Compound & Symmetry & System & Method & Remark & Result & observed \\
\hline
orthorhombic ZnSiN$_2$ (010) & - & thickness t = 15.6 Å & HSE06@PBE & - & theoretical E$_g$ 4.11 eV & - \\
fluorite-type SrCl$_2$ (111) & Fm-3m & thickness t = 8.0 Å & PBE & - & theoretical E$_g$ 5.04 eV & bulk SrCl2 (Fm-3m): band gap 7.5 eV (Cl K and L2) \\
orthorhombic Ba$_2$SnPbTi$_4$O$_{12}$ & Amm2 & - & SevenNet-l3i5 (machine-learned potential) & - & speed of sound (shear waves, polycrystal) 2.573 km s⁻¹; Debye temperature from elastic constants 346.8 K & - \\
C40 NbSi2 & P6222 & - & PBE & - & DOS near E$_F$ (about ±0.4 eV) 0.332 states/eV per atom & - \\
AsPTe$_3$ & - & neutral Te antisite on the P site (TeP) in a sheet, 30-atom host supercell & PBE & - & thickness excluding van der Waals radii 6.245 angstrom; average displacement of first-nearest-neighbor atoms away from the defect site 0.225 angstrom; largest displacement magnitude among host-lattice atoms 0.301 angstrom & - \\
Sc2InGaN4 & P4/mmm & (110) surface, 4.5 Å film & PBEsol & - & theoretical lowest direct band-gap energy E$_{dir}$ 0.357 eV & - \\
orthorhombic VGeSn (010) & Fdd2 & thickness t = 4.5 Å & PBE & - & DOS near E$_F$ (about ±0.2 eV) 0.780 states/eV per atom; largest local spin magnetic moment μ$_{spin}$ 0.003 Bohr magnetons & - \\
orthorhombic In$_2$GaNAs$_2$ (100) & Imm2 & thickness t = 7.8 Å & SevenNet-l3i5 (machine-learned potential) & - & γ$_{surf}$ 0.27 J/m² & - \\
TiNbO4 & Pmn21 & - & r2SCAN & - & DOS near E$_F$ (about ±0.4 eV) 0.399 states/eV per atom & - \\
rhombohedral Zn$_3$S$_2$Se & R3 & - & Stillinger-Weber (force field) & - & atomic volume 21.0 Å³ per atom & - \\
1T-SnSe$_2$ & - & freestanding sheet, 1 layer thick & SevenNet-l3i5+D3(BJ) (machine-learned potential) & - & ΔH$_f$ -0.28 eV atom⁻¹ & - \\
orthorhombic Si$_6$C$_5$Ge & Pmm2 & neutral C vacancy (VC) (site 3 of 3), 48-atom supercell, elemental reference states & PET-MAD-S 1.6 (machine-learned potential) & - & formation energy E$_f$ 4.56 eV & - \\
trigonal CdZnSeTe & P3m1 & - & PBEsol & - & largest normal-mode wavenumber at the simulation cell's Brillouin-zone center 192.7 cm-1 & - \\
orthorhombic HfGeO$_4$ (010) & Cmmm & thickness t = 10.0 Å & SevenNet-0+D3(BJ) (machine-learned potential) & - & γ$_{surf}$ 1.51 J/m² & - \\
rhombohedral Li$_5$Cl$_3$Br$_2$ (11-20) & R-3m & thickness t = 5.4 Å & HSE06 & - & theoretical E$_g$ 5.38 eV & - \\
orthorhombic PtSi & Pnma & neutral Si interstitial (Si$_\text{i}$), 32-atom host supercell & PBEsol & - & DOS near E$_F$ (about ±0.4 eV) 0.326 states/eV per atom & - \\
trigonal InScN$_2$ (indium scandium nitride) & P3m1 & neutral In interstitial (In$_\text{i}$), 36-atom supercell, elemental reference states & PBEsol & - & formation energy E$_f$ 5.43 eV & - \\
Tc & Fm-3m & (001) surface, 3.9 Å film & PBE+rVV10L & - & E$_{vac}$ − E$_F$ 4.30 eV & Tc (P63/mmc): work function 4.88 eV (polycrystal) \\
HfTi3 & P63/mmc & (0001) surface, 4.7 Å film & PBEsol & - & E$_{vac}$ − E$_F$ 4.03 eV & - \\
rhombohedral RuIr intermetallic & R-3m & - & PBEsol & - & ΔH$_f$ -0.01 eV atom⁻¹ & - \\
tetragonal Mn$_2$CoPd intermetallic & P4/mmm & (110) facet, thickness t = 8.3 Å & vdW-DF2 & doubtful: it includes the strain energy of another functional's geometry & γ$_{surf}$ 1.62 J/m² & - \\
monoclinic W$_2$SeTe$_3$ & Pm & freestanding sheet, 1 layer thick & MACE-MPA-0 (machine-learned potential) & doubtful: it includes the strain energy of another functional's geometry & ΔH$_f$ -0.20 eV atom⁻¹ & - \\
B1 ZrC (110) & - & thickness t = 9.9 Å & PBE & - & DOS near E$_F$ (about ±0.2 eV) 0.328 states/eV per atom & - \\
orthorhombic Ta$_2$O$_5$ (tantalum oxide) & Pmmn & (010) facet, thickness t = 6.6 Å & PBEsol & - & valence band maximum below the vacuum level 5.68 eV & - \\
SnGe$_3$S$_4$Se$_4$ & - & freestanding sheet & PBE & - & ΔH$_f$ -0.17 eV atom⁻¹ & - \\
CdAlInTe4 & I-4 & - & r2SCAN & - & harmonic average of the effective mass of holes over crystal directions 0.307 mₑ & - \\
hexagonal RhCo intermetallic & P-6m2 & (11-20) facet, thickness t = 6.5 Å & LDA & - & net spin moment 1.22 μB per atom & - \\
In2GaAlN4 & P3m1 & neutral Al-on-Ga antisite, 32-atom cell, from the pure elements & PET-OMat-S+D3(BJ) (machine-learned potential) & - & formation energy E$_f$ -1.70 eV & - \\
TiSn2SiO8 & P3m1 & - & PBEsol & - & electron effective mass m* 0.73 mₑ & - \\
monoclinic IrCoSi$_2$ (iridium cobalt silicide) & P2$_1$ & - & LDA & doubtful: it includes the strain energy of another functional's geometry & ΔH$_f$ -0.66 eV atom⁻¹ & - \\
MnNi3Al2 & P4/mmm & - & r2SCAN & - & length of lattice vector a 2.885 angstrom; c-axis lattice parameter 8.607 angstrom & - \\
MnP-type NiSi (001) & - & thickness t = 11.2 Å & PBE & - & DOS near E$_F$ (about ±0.2 eV) 0.403 states/eV per atom & - \\